Formula; Space group; Case; Functional; Remark; ΔHf [eV atom⁻¹]; experiment
TiMoAl6; C2/m; -; PET-OMat-S (machine-learned potential); -; -0.36; -
NiPtSi; F-43m; -; DFT (PBE); -; -0.19; -
Hg2Sr; P6/mmm; -; DFT-LDA; -; -0.63; -
K2In2IClBr2; P4mm; -; PET-OMat-S (machine-learned potential); -; -1.25; -
C16 NiZr2; -; -; r2SCAN meta-GGA; -; -0.32; formation enthalpy -93.61 kJ/mol (298 K, direct synthesis calorimetry)
PtCoFe2; P2/m; -; PET-OMat-S (machine-learned potential); -; -0.05; -
Ag2Pb; P6/mmm; -; DFT (PBE); -; 0.12; -
SnSi13; R3; -; DFT (PBEsol); -; 0.03; -
MnSiS3; -; sheet; PET-OMat-S (machine-learned potential); doubtful: it includes the strain energy of another functional's geometry; -0.44; -
SnPtInAu; F-43m; -; MACE-MPA-0 (machine-learned potential); -; -0.16; -
Ga9NiMg3Si5; P-62m; -; DFT (PBE); -; 0.00; -
Mn2CoFeB4; Pm; -; DFT (PBE); doubtful: it includes the strain energy of another functional's geometry; -0.41; -
Hg2CdMgTe4; Pmm2; -; PET-MAD-S 1.6 (machine-learned potential); -; -0.52; -
Zr2SrBaO6; P4/mmm; -; revPBE; doubtful: it includes the strain energy of another functional's geometry; -3.10; -
YGe2TaO6; P4/mmm; -; DFT (PBEsol); -; -1.89; -
AlInRb2Se4; I-42m; -; PET-OMat-S (machine-learned potential); -; -1.00; -
MgCu3S2Se2; P3m1; -; DFT (PBE); -; -0.35; -
ScBa2BiO6; Fm-3m; P4/mmm order with 100% unlike pairs; DFT (PBEsol); -; -2.49; -
ordered ZnS0.5Se0.5; R3m; -; DFT (PBE); doubtful: it includes the strain energy of another functional's geometry; -0.75; -
PbZnPAs; R3m; -; PET-OMat-S (machine-learned potential); -; 0.02; -
Ga2B2N3P; Amm2; -; PET-OMAD-S (machine-learned potential); -; -0.24; -
NiPd2Co2Fe5; Amm2; -; SevenNet-0 (machine-learned potential); -; -0.02; -
BiCrSrCdSe6; F-43m; -; DFT (PBE); -; -0.23; -
Pb6OTe5; C2/m; -; SevenNet-0 (machine-learned potential); -; -0.46; -